{"compound": "Cr3N2", "space_group": "R-3m", "method": "GGA-PBEsol", "volume [Å³/atom]": 8.6}
{"compound": "tetragonal Hf2PdNi3Al2", "space_group": "#115", "method": "PET-OMat-S (machine-learned potential)", "lowest optical phonon at the zone centre (negative if imaginary) [cm⁻¹]": 44.81}
{"compound": "trigonal ordered AlP0.5Sb0.5", "space_group": "#156", "system": "+2% biaxial strain in the (0001) plane", "method": "PET-OMAD-S (machine-learned potential)", "volume [Å³/atom]": 25.2}
{"compound": "YV2Ge2", "space_group": "I4/mmm", "method": "HSE12s", "volume [Å³/atom]": 17.0}
{"compound": "trigonal HfSnTe4", "space_group": "#156", "method": "HSE06+D3(BJ)", "remark": "without LO-TO splitting", "highest zone-center phonon [cm-1]": 215}
{"compound": "Ba4FeCuO6", "space_group": "C2/m", "method": "HSE", "calculated band gap [eV]": 2.71}
{"compound": "trigonal AlSiCN", "space_group": "#156", "method": "M06-HF", "calculated smallest direct gap [eV]": 10.68}
{"compound": "hexagonal Mn2Ge", "space_group": "#194", "system": "+1% biaxial strain in the (0001) plane, other dimensions held", "method": "HSE", "remark": "doubtful; without LO-TO splitting", "highest zone-center phonon [cm-1]": 210}
{"compound": "orthorhombic CoAl5", "space_group": "#47", "method": "PET-OMat-S (machine-learned potential)", "bulk modulus [GPa]": 102}
{"compound": "LaAuCuGa", "space_group": "R3m", "system": "on the lattice of LaNiCuGa", "method": "r²SCAN+rVV10", "density of states within about 0.2 eV of the Fermi level [states/eV per atom]": 0.639, "mean Fermi velocity [10⁵ m/s]": 4.262}
{"compound": "Ag2InAlS2Se2", "space_group": "C2", "method": "r²SCAN", "volume [Å³/atom]": 24.5}
{"compound": "orthorhombic CoNiAgIr", "space_group": "#25", "system": "on the lattice of CoNiAgCu", "method": "PBEsol+DMFT", "calculated band gap [eV]": 0.00}
{"compound": "hexagonal Al5C3N", "space_group": "#186", "method": "HSE", "calculated band gap [eV]": 1.62, "experiment": "Al5C3N (alloy, P63/mmc): band gap = 2.2 eV"}
{"compound": "orthorhombic VNbP2", "space_group": "#26", "system": "on the lattice of VWP2", "method": "r²SCAN", "mean distance to the nearest neighbour [Å]": 2.371, "mean distance from the Nb site to its 10 nearest neighbours [Å]": 2.663}
{"compound": "cubic RhRu", "space_group": "#221", "method": "rVV10", "remark": "doubtful", "volume [Å³/atom]": 14.8}
{"compound": "rhombohedral ordered Ga0.5Al0.5As0.25Sb0.75", "space_group": "#160", "system": "on the lattice of Ga2Al2PSb3", "method": "GGA-PBEsol", "lowest optical phonon at the zone centre (negative if imaginary) [cm⁻¹]": 36.54}
{"compound": "orthorhombic NiCuIn", "space_group": "#74", "system": "on the lattice of NiAuIn", "method": "r²SCAN+rVV10", "density of states within about 0.2 eV of the Fermi level [states/eV per atom]": 0.425, "largest spin moment on one atom [μB]": 0.000}
{"compound": "tetragonal LaCo2Al2B", "space_group": "#123", "method": "r²SCAN", "density [g/cm³]": 5.824, "mean distance to the nearest neighbour [Å]": 2.288, "lattice constant a [Å]": 4.001, "lattice constant c [Å]": 5.727, "mean distance from the Al site to its 4 nearest neighbours [Å]": 2.431}
{"compound": "IrGe", "space_group": "P63/mmc", "system": "on the lattice of IrSn", "method": "LAK", "density of states within about 0.2 eV of the Fermi level [states/eV per atom]": 0.476, "mean Fermi velocity [10⁵ m/s]": 6.513}
{"compound": "hexagonal Y2Ni2Te", "space_group": "#187", "method": "optPBE-vdW", "volume [Å³/atom]": 22.6}
{"compound": "tetragonal IrRh2Pt", "space_group": "#119", "method": "SevenNet-0 (machine-learned potential)", "volume [Å³/atom]": 14.7}
{"compound": "NbMo6", "space_group": "R-3m", "method": "HSE", "calculated band gap [eV]": 0.00}
{"compound": "orthorhombic MgTiZnGa", "space_group": "#47", "method": "r²SCAN", "volume [Å³/atom]": 16.0}
{"compound": "tetragonal TiPt4Al3", "space_group": "#123", "method": "HSEsol", "density of states within about 0.2 eV of the Fermi level [states/eV per atom]": 0.363}
{"compound": "cubic CoW", "space_group": "#221", "method": "SCAN", "remark": "not the ground state; doubtful", "mean Fermi velocity [10⁵ m/s]": 5.067}
{"compound": "tetragonal CrAu4", "space_group": "#87", "method": "WC", "remark": "not the ground state", "calculated band gap [eV]": 0.00}
{"compound": "monoclinic SnTaNbS4O2", "space_group": "#8", "method": "r²SCAN", "remark": "doubtful: the cell and its end members may not have kept one structure", "energy of mixing from SnTaNbO6 and SnTaNbS6 in the Cm structure [meV/atom]": -53.18}
{"compound": "orthorhombic PbGa2Te4", "space_group": "#66", "method": "LDA", "volume [Å³/atom]": 30.0}
{"compound": "trigonal Na3ClBr2", "space_group": "#164", "method": "LDA", "electron effective mass [m_e]": 0.32}
{"compound": "monoclinic BAl4Sb5", "space_group": "#8", "method": "PET-OMat-S+D3(BJ) (machine-learned potential)", "elastic Debye temperature [K]": 292.6}
{"compound": "orthorhombic sodium hydrogen selenide", "space_group": "#40", "method": "HSE", "calculated smallest direct gap [eV]": 3.744}
{"compound": "EuGe2-type barium disilicide", "system": "-1.5% biaxial strain in the (11-20) plane", "method": "r²SCAN+SOC", "density of states within about 0.2 eV of the Fermi level [states/eV per atom]": 0.303, "energy relative to the unstrained cell [meV/atom]": 4.119, "mean in-plane stress, positive in tension [GPa]": -1.752}